Calculated properties

We ran LDA on Ga2Se2Te (R3m) (remark: without LO-TO splitting) and found that its maximum zone-center phonon frequency (no LO-TO splitting) is 234 cm-1.
When trigonal platinum(IV) sulfide (PtS2) (P-3m1) is calculated with PBE+D3(BJ), the mean atomic volume is 17 A^3/atom. Experimentally, it has a volume of 18.26 Å³/atom (diffraction).
When tetragonal BaPd2P2 (P4/mmm) is calculated with PBEsol, the mean atomic volume is 20 A^3/atom.
We ran PET-OMAD-S (machine-learned potential) on trigonal ZrWC (P3m1) and found that its frequency of the lowest Γ-point optical mode (negative values denote imaginary frequencies) is 128.2 cm-1.
We ran GFN1-xTB (tight binding) on In2PAs (P-4m2) and found that its mean atomic volume is 27 A^3/atom.
We ran PET-OMat-S (machine-learned potential) on cubic CuPdNiGa (F-43m) and found that its mean atomic volume is 13 A^3/atom.
When orthorhombic SrBi (Cmcm) (pressure: 6 GPa) is calculated with PBEsol, the density of electronic states g(E) within roughly 0.2 eV on either side of the Fermi level is 0.609 states/eV per atom and the mean Fermi speed is 4.771 10⁵ m/s.
We ran MACE-MPA-0 (machine-learned potential) on tetragonal KLaCr2O6 (P4/mmm) and found that its C44 is 76.20 GPa.
When trigonal vanadium diselenide (VSe2) (P-3m1) is calculated with PBE+D3(BJ), the mean atomic volume is 19 A^3/atom.
We ran PBEsol on SrRuO3 (Imma) (+3% biaxial strain in the (001) plane) and found that its net magnetization is 0.4 μB/atom. Experimentally, unstrained SrRuO3 (orthorhombic distorted perovskite (GdFeO3 type), Pnma) has a saturation moment per atom of 0.28 μB (high-field magnetization).
We ran PET-OMat-S (machine-learned potential) on tetragonal Hg2STe (P-4m2) (remark: without LO-TO splitting) and found that its maximum zone-center phonon frequency (no LO-TO splitting) is 194 cm-1.
When tetragonal SiGe5N8 (I-4) ((001)-plane biaxial strain: +2%, cell clamped out of plane) is calculated with r2SCAN, the calculated minimum direct band gap is 2.028 eV.
We ran HSEsol on a freestanding sheet of Bi2SbAsSe3Te3 (remark: doubtful) and found that its CBM depth below vacuum is 4.7 eV.
We ran r2SCAN on tetragonal CaLiNiP2 (I-4m2) (remark: doubtful: it includes the strain energy of another functional's geometry) and found that its ΔHf is -0.9 eV/atom.
We ran PBE on monoclinic GaIn3N4 (Pm) and found that its average of the 4 shortest interatomic distances from the In site is 2.175 Å.
We ran PBEsol on SrZnAsF (P4/nmm) and found that its mean atomic volume is 19 A^3/atom.
When a sheet of C (-1.2% biaxial strain in its plane) is calculated with CHGNet 0.3.0 (machine-learned potential), the frequency of the lowest Γ-point optical mode (negative values denote imaginary frequencies) is 398.5 cm-1.
When rutile TiO2 (P42/mnm) (+3% biaxial strain in the (100) plane, other dimensions held) is calculated with rigid-ion Morse (force field), the strain-induced change in total energy is 29.80 meV/atom and the avg. in-plane stress (+ = tension) is 14.21 GPa.
When MgZn3O4 (Pmm2) is calculated with PBEsol, the mean atomic volume is 12 A^3/atom.
We ran LDA on trigonal Mo2SeTe3 (P3m1) (+2% uniaxial strain parallel to [11-20]) and found that its mean atomic volume is 24 A^3/atom.
When trigonal YScAl2O6 (P-3m1) is calculated with MACE-MPA-0 (machine-learned potential), the C44 is 136.4 GPa, the polycrystalline Poisson's ratio ν (Hill average) is 0.287, the longitudinal wave velocity of the polycrystalline aggregate is 8.315 km/s, the transverse sound velocity vt of the polycrystalline aggregate is 4.541 km/s and the ΘD (elastic) is 671.7 K.
We ran PET-OMAD-S (machine-learned potential) on α-GeTe (R3m) (-1.6% biaxial strain in the (10-10) plane) and found that its mean atomic volume is 26 A^3/atom. In the lab, unstrained GeTe (Fm-3m) shows a volume of 27.16 Å³/atom (diffraction).
When B8 aluminium phosphide ((0001)-plane biaxial strain: +1%, cell clamped out of plane) is calculated with LDA (remark: without LO-TO splitting), the maximum zone-center phonon frequency (no LO-TO splitting) is 435 cm-1.
We ran PBE0 on cubic rubidium auride (RbAu) (Pm-3m) ((001)-plane biaxial strain: -4.5%, cell clamped out of plane) and found that its calculated VBM–CBM gap is 0.0 eV.